Computed values

Task: estimate the GGA-PBE result for orthorhombic lead iron tantalate [Pmm2] ((010) in-plane biaxial strain of +2%, no out-of-plane cell relaxation) (remark: not the ground state).
Answer: density of states within about 0.2 eV of the Fermi level 0.165 states/eV per atom, spin polarisation near the Fermi level -49.01 %, largest spin moment on one atom 3.714 μB, energy relative to the unstrained cell 6.542 meV/atom and mean in-plane stress, positive in tension 4.272 GPa
As measured, unstrained Pb2FeTaO6 (alloy, R3m) has an ordered moment of 3.08 μB (for Fe, 10 K, neutron powder diffraction).

Task: estimate the GGA-PBEsol result for cubic CuZnAs [F-43m] (-2% (001) biaxial strain).
Answer: density of states within about 0.2 eV of the Fermi level 0.125 states/eV per atom, energy relative to the unstrained cell 2.384 meV/atom and mean in-plane stress, positive in tension -1.192 GPa